{"formula": "C16H20Br4CdN6O8", "sg": "P-1", "xc": "r2SCAN+rVV10", "bulk modulus K [GPa]": 22}
{"formula": "Mn5Cr3O16", "sg": "Cm, #8", "xc": "r2SCAN+U", "bulk modulus K [GPa]": 147}
{"formula": "TaFeRhPt", "sg": "Pmmm, #47", "xc": "r2SCAN", "bulk modulus K [GPa]": 247}
{"formula": "lithium titanium pyrophosphate (LiTiP2O7)", "sg": "P2_1, #4", "xc": "r2SCAN+U", "bulk modulus K [GPa]": 68}
{"formula": "Mo4FeB3", "sg": "I4/mcm", "xc": "r2SCAN", "bulk modulus K [GPa]": 297}
{"formula": "Y8Ge3Se3S", "sg": "R-3m, #166", "xc": "r2SCAN+rVV10", "bulk modulus K [GPa]": 73}
{"formula": "ordered TlI0.4Br0.6", "sg": "C2/m, #12", "xc": "r2SCAN+rVV10", "bulk modulus K [GPa]": 18}
{"formula": "BiGaO2S", "sg": "P4mm, #99", "xc": "r2SCAN", "bulk modulus K [GPa]": 108}
{"formula": "Na2Cu2Si4O11·2H2O", "sg": "P-1, #2", "xc": "r2SCAN", "bulk modulus K [GPa]": 71}
{"formula": "BaAg2CuF6", "sg": "P2_1/c, #14", "xc": "r2SCAN", "bulk modulus K [GPa]": 58}
{"formula": "CaLaMgZn", "sg": "P4mm, #99", "xc": "r2SCAN", "bulk modulus K [GPa]": 33}
{"formula": "C16H20AuN4NaO4S6", "sg": "P-1, #2", "xc": "r2SCAN+rVV10", "bulk modulus K [GPa]": 14}
{"formula": "Ag3BiSe4", "sg": "I-42m, #121", "xc": "r2SCAN+rVV10", "bulk modulus K [GPa]": 52}
{"formula": "C28H26Mn2N4O10", "sg": "P-1, #2", "xc": "r2SCAN+rVV10", "bulk modulus K [GPa]": 22}
{"formula": "MgMnGa2", "sg": "P4/mmm, #123", "xc": "r2SCAN", "bulk modulus K [GPa]": 72}
{"formula": "CaLaNi2P2", "sg": "P-3m1, #164", "xc": "r2SCAN", "bulk modulus K [GPa]": 101}
{"formula": "YB2C2", "sg": "P4/mbm, #127", "xc": "r2SCAN", "bulk modulus K [GPa]": 185, "experiment": "bulk modulus = 116 GPa (polycrystal)"}
{"formula": "KSn2(AsO4)3", "sg": "R-3c, #167", "xc": "r2SCAN", "bulk modulus K [GPa]": 100}
{"formula": "CaYMn2O6", "sg": "Pmc2_1, #26", "xc": "r2SCAN+U", "bulk modulus K [GPa]": 186}
{"formula": "ordered Ta0.5Nb0.5Mo3", "sg": "P4/mmm, #123", "xc": "r2SCAN", "bulk modulus K [GPa]": 254}
{"formula": "SrPt(PO4)2", "sg": "C2/c, #15", "xc": "r2SCAN", "bulk modulus K [GPa]": 82}
{"formula": "Nb4AuAlC2", "sg": "P-6m2, #187", "xc": "r2SCAN", "bulk modulus K [GPa]": 196}
{"formula": "lithium arsenide (Li3As)", "sg": "P6_3/mmc, #194", "xc": "r2SCAN", "bulk modulus K [GPa]": 37}
{"formula": "Ba5(O2)(PO4)3", "sg": "P6_3/m, #176", "xc": "r2SCAN", "bulk modulus K [GPa]": 70}